* CsCl-type CsBr (Pm-3m): vdW-DF3-opt2 (remark: without LO-TO splitting) highest zone-center phonon frequency 77 cm⁻¹ [measured: highest zone-centre phonon 76.39 cm⁻¹ (measured phonon dispersion)]